First-principles data

## Tl4SiS4 (space group Cc)
r2SCAN+rVV10 results
volume: 26.9 Å³/atom

## orthorhombic SrIF (space group Pnma, No. 62)
r2SCAN results
volume: 28.2 Å³/atom

## rhombohedral AuCrS2 (space group R-3m, No. 166)
r2SCAN results
volume: 19.3 Å³/atom
expt.: AuCrS2 (R3m): volume 18.78 Å³/atom (diffraction)

## trigonal Rb6OSe2 (space group P-3m1, No. 164)
HSE06+D3 results
volume: 30.4 Å³/atom

## orthorhombic KAuO2 (space group Cmcm, No. 63)
HSE06 results
volume: 19.7 Å³/atom
expt.: KAuO2 (Pmmm): volume 15.75 Å³/atom (diffraction)

## CaNH (space group R3m)
r2SCAN results
volume: 11.2 Å³/atom

## tetragonal YbZnAlH (space group P4/nmm, No. 129)
PBE results
volume: 15.6 Å³/atom

## orthorhombic Ca2CdP2 (space group Cmc21, No. 36)
r2SCAN results
volume: 23.8 Å³/atom
expt.: volume 23.95 Å³/atom (296 K, diffraction)

## tetragonal HfNiIr6 (space group P4/mmm, No. 123)
r2SCAN results
volume: 14.4 Å³/atom

## orthorhombic BaPb2S3 (space group Imm2, No. 44)
r2SCAN+rVV10 results
volume: 28.7 Å³/atom

## trigonal PbBiAs (space group P3m1, No. 156)
r2SCAN+rVV10 results
volume: 30.1 Å³/atom

## orthorhombic La3Sb2Te (space group Immm, No. 71)
r2SCAN+rVV10 results
volume: 34.4 Å³/atom

## orthorhombic ScAl2B4 (space group Immm, No. 71)
PBEsol results
volume: 9.7 Å³/atom

## rhombohedral AlHf2N3 (space group R3m, No. 160)
r2SCAN+rVV10 results
volume: 11.4 Å³/atom

## rhombohedral ScTaN2 (space group R-3m, No. 166)
r2SCAN results
volume: 10.8 Å³/atom

## K2TeI2Cl4 (space group I4/m)
r2SCAN+rVV10 results
volume: 32.9 Å³/atom

## trigonal K5Na2Se (space group P-3m1, No. 164)
r2SCAN results
volume: 57.3 Å³/atom

## orthorhombic MoB (space group Pnma, No. 62)
r2SCAN results
volume: 10.3 Å³/atom
expt.: MoB (I41/amd): volume 10.23 Å³/atom (diffraction)

## cubic ZrRuTe (space group F-43m, No. 216)
r2SCAN results
volume: 20.8 Å³/atom

## hexagonal Mg3Pt (space group P63/mmc, No. 194)
r2SCAN results
volume: 19.0 Å³/atom
expt.: volume 18.87 Å³/atom (diffraction)

## orthorhombic InSn (space group Pmmm, No. 47)
r2SCAN results
volume: 27.2 Å³/atom

## ZrGa3 (space group I4/mmm)
r2SCAN results
volume: 17.2 Å³/atom
expt.: volume 17.21 Å³/atom (diffraction)

## cubic LiLuPt2 (space group Fm-3m, No. 225)
r2SCAN results
volume: 17.0 Å³/atom

## zinc-blende LiF (space group F-43m, No. 216)
r2SCAN+rVV10 results
volume: 9.8 Å³/atom
expt.: LiF (Fm-3m): volume 8.17 Å³/atom (diffraction)